DFT-LDA run on rock salt yttrium nitride (remark: doubtful: it includes the strain energy of another functional's geometry) finished: enthalpy of formation = -2.07 eV/atom [experiment: formation enthalpy = -301 kJ/mol (298 K)]
PET-OMAD-S (machine-learned potential) run on PbZnS2 [Cm] finished: enthalpy of formation = -0.48 eV/atom
r2SCAN meta-GGA run on alpha-quartz silica (remark: doubtful: it includes the strain energy of another functional's geometry) finished: enthalpy of formation = -3.06 eV/atom [experiment: formation enthalpy = -910.9 kJ/mol (298 K, Kubaschewski thermochemical tables)]
r2SCAN meta-GGA run on hexagonal HfWN2 [P-6m2] (remark: doubtful: it includes the strain energy of another functional's geometry) finished: enthalpy of formation = -1.00 eV/atom
DFT (PBEsol) run on YScInN3 [P3m1] finished: enthalpy of formation = -1.21 eV/atom
DFT (PBEsol) run on trigonal MnCo2 [P-3m1] finished: enthalpy of formation = 0.05 eV/atom
PET-OMAD-S (machine-learned potential) run on c-boron phosphide finished: enthalpy of formation = -0.44 eV/atom [experiment: formation enthalpy = -29 kcal/mol (cubic, 295 K, from violet phosphorus)]
r2SCAN+SOC run on monoclinic Cd2Zn4S3Te3 [Cm] (remark: doubtful: it includes the strain energy of another functional's geometry) finished: enthalpy of formation = -0.67 eV/atom
RPBE run on Al5In3N8 [Cm] (remark: doubtful: it includes the strain energy of another functional's geometry) finished: enthalpy of formation = -0.60 eV/atom
LAK run on orthorhombic zinc chloride (remark: doubtful: it includes the strain energy of another functional's geometry) finished: enthalpy of formation = -1.52 eV/atom [experiment: formation enthalpy = -415.1 kJ/mol (at 298 K)]
rev-vdW-DF2 run on BN [P-6m2] finished: enthalpy of formation = -1.37 eV/atom [experiment: BN (hexagonal, P63/mmc): formation enthalpy = -254.4 kJ/mol (298 K)]
DFT-LDA run on monoclinic BaSrZrRuO6 [Cm] (remark: doubtful: it includes the strain energy of another functional's geometry) finished: enthalpy of formation = -2.75 eV/atom